DFT results

MgO₅Te₂ (space group C2/c); DFT-LDA; average electron effective mass: 0.57 mₑ
InPPd₂Zr₂ (space group I4̄2d); r2SCAN meta-GGA; Voigt–Reuss–Hill shear modulus: 52.20 GPa; Young's modulus (Voigt–Reuss–Hill average): 138.5 GPa; stiffness matrix element C11: 188.5 GPa; stiffness matrix element C12: 101.0 GPa; stiffness matrix element C13: 108.9 GPa
C₁₀F₂₂ (space group P1̄); SOGGA; average electron effective mass: 2.67 mₑ
Ge₃La₃Ru₂ (space group C2/m), +2% (010) biaxial strain; r2SCAN+D3(BJ); calculated VBM–CBM gap: 0.0 eV
Fe₂NbV₃ (space group P4/mmm); r2SCAN meta-GGA (remark: doubtful); volume per atom: 14 Å³/atom
GeZr (space group F4̄3m); r2SCAN meta-GGA; calculated VBM–CBM gap: 0.3 eV; vs measured: GeZr (Pnma): band gap = 0 eV (metallic, no gap)
Al₃CoTa₂ (space group R3̄m); r2SCAN meta-GGA; formation energy per atom: -0.4 eV/atom
AlNi₆Tl₃Y₂ (space group C2/m), +1% (100) biaxial strain; vdW-DF-C09; average DOS within approximately ±0.4 eV of the Fermi level: 0.883 states/eV per atom
BCdCl₂CsO₃Zn (space group R3), at a pressure of 1.5 GPa; HSE06 hybrid DFT; volume strain εV: -5.357 %
CoTa₂ (space group I4/mcm), +2% (110) biaxial strain; EAM (force field); E_strain: 9.484 meV atom⁻¹; average in-plane stress (σxx + σyy)/2 (tensile > 0): 4.733 GPa
Pt2Si (space group I4/mmm), +1.2% biaxial strain in the (100) plane; SCAN+rVV10; volume per atom: 15 Å³/atom; vs measured: unstrained Pt2Si (I4/mmm): volume = 15.49 Å³/atom (diffraction)
CoZn₁₃ (space group C2/m); DFT (PBEsol); volume per atom: 14 Å³/atom; vs measured: volume = 14.32 Å³/atom (diffraction)
α-NbO₂, at a pressure of 3 GPa; HLE17; calculated minimum direct band gap: 0.763 eV
AuPdV (space group Pmmm), -1% axial strain in the [001] direction; r2SCAN meta-GGA; cell length a: 2.810 Å; b lattice parameter: 3.857 Å; cell parameter along the c axis: 8.262 Å; ρ_calc: 13.14 g/cm³; mean nearest-neighbour distance: 2.718 Å; shortest Pd–X distance (X in the first shell): 2.664 Å
C₄H₄N₆S₂ (space group C2/c), at a pressure of 2 GPa; HSE06+D3(BJ); average electron effective mass: 4.35 mₑ
ordered SnCdS₁.₅Se₀.₅ (space group P4/mmm); DFT (PBEsol); formation energy per atom: -0.5 eV/atom